{"formula": "Al2NP", "sg": "No. 156", "case": "-0.75% (0001) biaxial strain", "xc": "HSE06+D3(BJ)", "computed smallest direct gap [eV]": 0.162}
{"formula": "α-Si3N4", "sg": "P31c", "case": "-3% biaxial strain in the (0001) plane", "xc": "HSE06", "computed smallest direct gap [eV]": 6.694, "experiment": "unstrained Si3N4 (P31c): optical gap = 5.6 eV (powder, diffuse reflectance edge)"}
{"formula": "SrCd2As2", "sg": "No. 164", "xc": "LDA", "volume [Å³/atom]": 24}
{"formula": "CdSeMoO6", "case": "free-standing 2D crystal, biaxial strain ε∥ = +0.5%", "xc": "r2SCAN", "strain energy [meV/atom]": 0.106, "mean normal membrane stress (tension positive) [N/m]": 0.654}
{"formula": "alpha-quartz SiO2", "sg": "No. 154", "xc": "r2SCAN", "volume [Å³/atom]": 13, "experiment": "volume = 12.56 Å³/atom (298 K, diffraction)"}
{"formula": "ordered Ge0.375Si0.625", "sg": "No. 8", "xc": "PBEsol", "computed smallest direct gap [eV]": 0.693}
{"formula": "TaNb2Mn3B3", "sg": "No. 51", "xc": "PBE", "formation energy from the elements [eV atom⁻¹]": -0.6}
{"formula": "FeCoB2", "sg": "No. 31", "xc": "PBE", "average DOS within approximately ±0.4 eV of the Fermi level [states/eV per atom]": 0.669, "spin polarization near the Fermi level [%]": -48.44, "maximum local spin moment [μ_B]": 1.211, "relative energy vs. P21/m ordering [meV/atom]": -3.637}
{"formula": "La3LuO6", "sg": "No. 8", "xc": "r2SCAN", "me* [mₑ]": 1.48}
{"formula": "SbVSe4", "case": "free-standing 2D crystal, uniaxial strain of +1.6% in the sheet plane, transverse to the shortest primitive vector, no Poisson relaxation", "xc": "LDA", "vacuum work function [eV]": 5.4}
{"formula": "CsGeI3", "sg": "R3m", "case": "+0.5% biaxial strain in the (11-20) plane", "xc": "PBEsol", "a-axis lattice constant [angstrom]": 8.293, "c-axis length [angstrom]": 10.55, "density [g/cm^3]": 4.665, "average nearest-neighbor distance ⟨dNN⟩ [angstrom]": 3.035, "minimum distance from I to its nearest neighbors [angstrom]": 2.763, "d_max from I to its first coordination shell [angstrom]": 2.765, "experiment": "unstrained CsGeI3 (R3m): a = 8.358, c = 10.61 Å (293 K, diffraction)"}
{"formula": "BaPd2As2", "sg": "No. 12", "xc": "PET-OMat-S (machine-learned potential)", "formation energy from the elements [eV atom⁻¹]": -0.7}
{"formula": "AlVC2", "sg": "No. 156", "case": "+2% [0001] uniaxial strain", "xc": "PET-OMat-S (machine-learned potential)", "strain energy [meV/atom]": 2.794, "uniaxial stress (+ tensile, − compressive) [GPa]": 4.182}
{"formula": "Ba2FeTaO6", "sg": "No. 123", "xc": "LAK", "volume [Å³/atom]": 14}
{"formula": "sodalite-type MgO", "case": "-1% (001) biaxial strain", "xc": "PBE", "strain energy [meV/atom]": 2.123, "average in-plane normal stress (+ tensile, − compressive) [GPa]": -2.132}
{"formula": "AgSbSe2", "sg": "P4/mmm", "xc": "PBEsol", "average DOS within approximately ±0.2 eV of the Fermi level [states/eV per atom]": 0.275, "⟨vF⟩ [10⁵ m/s]": 4.438}
{"formula": "ordered Sn0.75Ge0.25O2", "sg": "No. 71", "case": "-0.75% [010] uniaxial strain", "xc": "rigid-ion Morse (force field)", "strain energy [meV/atom]": 0.725, "uniaxial stress (+ tensile, − compressive) [GPa]": -2.759}
{"formula": "ordered GaP0.5As0.5", "sg": "No. 156", "xc": "B3LYP", "computed smallest direct gap [eV]": 1.717, "experiment": "GaP0.5As0.5 (alloy, F-43m): smallest direct gap = 2.04 eV (polycrystal, 1e+17 carriers per cm³, 300 K, electroreflectance)"}
{"formula": "HfZr2NbSe8", "sg": "Pmm2", "xc": "SevenNet-l3i5 (machine-learned potential)", "volume [Å³/atom]": 24}
{"formula": "MnFe4Ni11", "sg": "No. 8", "case": "+1.2% (010) biaxial strain", "xc": "MACE-MPA-0 (machine-learned potential)", "strain energy [meV/atom]": 2.177, "average in-plane normal stress (+ tensile, − compressive) [GPa]": 2.506}
{"formula": "ZrSiC2", "sg": "P3m1", "xc": "GLLB-SC", "remark": "doubtful", "me* [mₑ]": 0.74}
{"formula": "W2MoSi6", "sg": "C222", "case": "-3% biaxial strain in the (010) plane, other dimensions held", "xc": "revTPSS", "computed band gap Eg [eV]": 0.0}
{"formula": "InBN2", "sg": "P-6m2", "xc": "HSE06", "computed band gap Eg [eV]": 0.0}
{"formula": "W2S3Te", "sg": "P3m1", "case": "-3.6% uniaxial strain along [1-100]", "xc": "PBE+D3(BJ)", "mean strain normal to the load axis [%]": 0.617}
{"formula": "MnFePtNi", "sg": "No. 65", "case": "under an applied pressure of 1.5 GPa", "xc": "LDA", "volume [Å³/atom]": 11}
{"formula": "half-Heusler TiPtSn", "xc": "r2SCAN", "lowest optical phonon frequency at Γ (imaginary shown as negative) [cm^-1]": 182.3, "mean high-frequency relative permittivity": 18.25, "long-wavelength refractive index n∞ averaged over polarisation directions": 4.272, "ne − no": 0.000}
{"formula": "W2MoTe6", "case": "free-standing 2D crystal", "xc": "PBE", "valence band maximum below the vacuum level [eV]": 4.7}
{"formula": "Pb2FeTaO6", "sg": "No. 225", "case": "moments aligned ferromagnetically", "xc": "r2SCAN", "volume [Å³/atom]": 13}
{"formula": "bcc In", "xc": "LDA", "average DOS within approximately ±0.2 eV of the Fermi level [states/eV per atom]": 0.442, "⟨vF⟩ [10⁵ m/s]": 15.58, "C11 [GPa]": 45.13, "C12 [GPa]": 48.55, "C44 [GPa]": 10.53}
{"formula": "BiTiAl2O6", "sg": "No. 146", "xc": "PBEsol", "formation energy from the elements [eV atom⁻¹]": -2.4}
{"formula": "Ag3In3Sn2", "sg": "No. 6", "xc": "PBEsol", "mean In-site bond distance (CN = 12) [angstrom]": 3.292}
{"formula": "β-FeB", "sg": "No. 62", "case": "+1% (001) biaxial strain", "xc": "PBE", "d_max from B to its first coordination shell [angstrom]": 1.800, "out-of-plane strain normal to (001) [%]": -0.740}